First-principles data

At the r2SCAN+D3(BJ) level, Rb2KCu3Bi2 (R-3m, No. 166) shows a harmonic average of the effective mass of holes over crystal directions of 0.700 mₑ. At the PBEsol level, NaHfPO5 (C2/c, No. 15) (remark: doubtful) shows a harmonic average of the effective mass of holes over crystal directions of 0.907 mₑ. At the LDA level, GaNCl (C2/m, No. 12) (remark: doubtful) shows a harmonic average of the effective mass of holes over crystal directions of 3.363 mₑ. At the PBEsol level, Ba2TlNbO6 (C2/m) (remark: doubtful) shows a harmonic average of the effective mass of holes over crystal directions of 0.742 mₑ. Experimentally, unstrained CuAlO2 (delafossite 3R, R-3m) has a hole mass of 0.6 m_e (single crystal, in the basal plane, 300 K, ARPES). According to HSE06, delafossite CuAlO2 (R-3m, No. 166) (-1% axial strain in the [0001] direction) (remark: doubtful) has a harmonic average of the effective mass of holes over crystal directions of 2.874 mₑ. At the r2SCAN level, Li2AlH5 (P4/mmm) shows a harmonic average of the effective mass of holes over crystal directions of 0.798 mₑ. At the r2SCAN level, ZnN6 (C2, No. 5) (at a pressure of 4 GPa) shows a harmonic average of the effective mass of holes over crystal directions of 2.880 mₑ and an optical transition energy (median) of 6.184 eV. According to PBEsol, R-Nb2O5 (C2/m, No. 12) (biaxially strained by +1.5% in the (100) plane, cell otherwise fixed) has a harmonic average of the effective mass of holes over crystal directions of 2.013 mₑ, an E(ε) − E(0) of 6.276 meV/atom and a mean in-plane stress σ∥ (positive = tensile) of 4.562 GPa.